| Crystal | Space group | System | Method | Remark | Highest Γ-point phonon frequency [cm⁻¹] | measured |
|---|---|---|---|---|---|---|
| MoCuAl4 | R-3m | - | PET-MAD-S 1.6 (machine-learned potential) | without LO-TO splitting | 331 | - |
| Ra4SrO5 | I4/m | - | PET-MAD-S 1.6 (machine-learned potential) | without LO-TO splitting | 288 | - |
| SrFeCoP2 | I-4m2 | - | MACE-MPA-0 (machine-learned potential) | without LO-TO splitting | 351 | - |
| Ag2Pd3Zn | P4/mmm | - | SevenNet-0 (machine-learned potential) | without LO-TO splitting | 187 | - |
| w-aluminum nitride | - | uniaxial [0001] strain of +0.5% | r²SCAN | without LO-TO splitting | 736 | AlN (F-43m): highest zone-centre phonon = 646 cm⁻¹ (film, infrared spectroscopic ellipsometry) |
| Sc3CoPt2 | P4/mmm | - | PBEsol | without LO-TO splitting | 288 | - |
| Mg2HfZr7Zn2 | I4mm | +2% uniaxial strain along [001] | PBEsol | without LO-TO splitting | 233 | - |
| ordered NaMg0.5Hg0.5F3 | R3 | [1-100] axis strained by +1%, remaining dimensions unchanged | PBEsol | without LO-TO splitting | 442 | - |
| SrF2 (strontium fluoride) | P-62m | - | PBEsol | without LO-TO splitting | 386 | SrF2 (fluorite, Fm-3m): highest zone-centre phonon = 383 cm⁻¹ (300 K) |
| Y3PdAg2 | P4/mmm | 1.5 GPa | PBEsol | without LO-TO splitting | 169 | - |
| HfTiMnNi | P4mm | - | MACE-MPA-0 (machine-learned potential) | without LO-TO splitting | 263 | - |
| PdMn7 | Fm-3m | - | HISS | doubtful; without LO-TO splitting | 216 | - |
| Si2CN4 | Aea2 | +0.75% shear strain between [001] and [100] | r²SCAN | without LO-TO splitting | 2336 | - |
| W3Ti | Pm-3n | - | PBEsol | without LO-TO splitting | 289 | - |
| La3Tl3S3TeSe2 | Cm | shear strain of +3.6% between the [100] and [010] directions | PBEsol | without LO-TO splitting | 225 | - |
| Na2Li2BaP2 | R-3m | - | HSE06 | without LO-TO splitting | 355 | - |
| PtAu2 | P-3m1 | - | PBEsol | without LO-TO splitting | 152 | - |
| Cu3AlNi2 | P3m1 | - | PET-OMat-S (machine-learned potential) | without LO-TO splitting | 356 | - |
| chalcopyrite CuBS2 | - | under biaxial strain of +0.75% in the (100) plane | r²SCAN | without LO-TO splitting | 647 | - |
| Mn3CdN | Pm-3m | - | LDA | not the ground state; without LO-TO splitting | 591 | - |
| LaAg2Al2 | I4/mmm | (110) biaxial strain, ε_∥ = +1.5%, ε_⊥ = 0 | r²SCAN | without LO-TO splitting | 312 | - |
| Tl2PdHgCl6 | C2/m | - | PBEsol | without LO-TO splitting | 352 | - |
| CdAlBiTe | R3m | - | PET-OMAD-S (machine-learned potential) | without LO-TO splitting | 288 | - |
| Si (silicon) | Ia-3 | - | PBEsol | without LO-TO splitting | 455 | Si (diamond cubic, Fd-3m): highest zone-centre phonon = 520 cm⁻¹ (single crystal, micro-Raman) |